First-principles data

revPBE gives TaSiC2 (P63mc) (remark: doubtful: it includes the strain energy of another functional's geometry) a formation energy per atom of 0.09 eV/atom.
r2SCAN meta-GGA predicts that a sheet of GeBi2Te4 (+2% biaxial strain in its plane) (remark: doubtful) has an E_vac − E_CBM of 4.51 eV.
DFT (PBEsol) gives Si2GeO6 (C2) (+1.5% isotropic strain within the (001) plane) a CBM effective mass of 0.53 mₑ.
DFT (PBEsol) predicts that Cr2Mo4CN5 (P3m1) (-3.6% (0001) biaxial strain, out-of-plane dimension fixed) has a mean distance to the closest neighbouring atom of 2.055 Å, a shortest Cr–neighbor distance in the first coordination shell of 1.972 Å and a maximum first-shell bond length around chromium of 1.999 Å.
optB88-vdW predicts that hafnium niobium titanium oxide (HfNbTi2O8) (Cmm2) (under an applied pressure of 5 GPa) has a net spin moment of 0.06 μ_B/atom.
MACE-MPA-0 (machine-learned potential) predicts that MnBO3 (R-3) has a volume of 9.5 Å3/atom.
PET-OMat-S (machine-learned potential) predicts that NdGeSi (Imma) (remark: doubtful: it relaxed to a cell whose proportions differ from the given one's by over 8%) has a volume of 22.1 Å3/atom.
DFT (PBE) gives Cd2SnS2Se (P3m1) a bulk modulus K of 29 GPa.
In experiments on unstrained NaInO2 (R-3m), the band gap is 3.9 eV (powder). LAK gives sodium indate (R-3m) (uniaxially strained by +1% along [11-20]) a calculated direct band gap of 2.916 eV.
PET-OMAD-S (machine-learned potential) gives potassium lithium telluride (KLiTe) (P4/nmm) (+3% (001) biaxial strain, out-of-plane dimension fixed) an energy difference ΔE with respect to the unstrained lattice of 7.040 meV/atom and a direction-averaged in-plane stress σip (positive for tension) of 1.212 GPa.
PET-MAD-S 1.6 (machine-learned potential) predicts that SnSi4C5 (R3m) (at 12 GPa) (remark: without LO-TO splitting) has an ω_max(Γ) of 980 cm⁻¹.
DFT-LDA predicts that intermetallic Fe3CoPtNi (P3m1) (-0.75% isotropic strain within the (0001) plane) has a volume of 11.1 Å3/atom.
As measured, unstrained CdTe (F-43m) has a volume of 34.01 Å³/atom (diffraction). PET-OMAD-S (machine-learned potential) predicts that zinc-blende cadmium telluride (F-43m) (-0.75% isotropic strain within the (001) plane) has a volume of 34.1 Å3/atom.
HSE03 gives cubic MoZnSr2O6 (uniaxially strained by -1% along [001]) a calculated direct band gap of 3.506 eV.
MACE-MPA-0 (machine-learned potential) predicts that NbRh6Ge6 (P6/mmm) (remark: without LO-TO splitting) has an ω_max(Γ) of 300 cm⁻¹.
DFT (PBEsol) predicts that Nb3Rh (Pm-3n) has a formation energy per atom of -0.28 eV/atom.
r2SCAN meta-GGA predicts that Li2TaNbO6 (R-3) has a CBM effective mass of 0.63 mₑ.
Experimentally, unstrained GaN (F-43m) has a highest zone-centre phonon of 552 cm⁻¹. DFT (PBE) predicts that zinc-blende gallium nitride (F-43m) (-0.75% isotropic strain within the (001) plane) (remark: without LO-TO splitting) has an ω_max(Γ) of 525 cm⁻¹.
HSEsol gives Zn6SeTe5 (Cm) a calculated direct band gap of 1.978 eV.
r2SCAN meta-GGA predicts that barium chromium manganese oxide (BaCrMnO4) (Pmn2_1) has a net spin moment of 0.00 μ_B/atom.
DFT-LDA gives SnSiO4 (Cmmm) a hole effective mass (harmonic mean over directions) of 1.254 mₑ.
r2SCAN+rVV10 predicts that osbornite (titanium nitride) has a total density of states (TDOS) at EF of 0.405 states/eV per atom and a ⟨vF⟩ of 7.403 10⁵ m/s.
DFT (PBEsol) gives indium gallium aluminum antimonide (InGaAlSb3) (Imm2) (uniaxially strained by -1% along [001]) a cell length a of 4.449 Å, a b lattice parameter of 4.457 Å, a unit-cell parameter c of 18.51 Å, a ρ_calc of 5.219 g/cm³, a mean distance to the closest neighbouring atom of 2.687 Å and a shortest Ga–neighbor distance in the first coordination shell of 2.662 Å.
DFT (PBEsol) predicts that BaAs2 (P6/mmm) has a DOS near EF (about ±0.2 eV) of 0.477 states/eV per atom.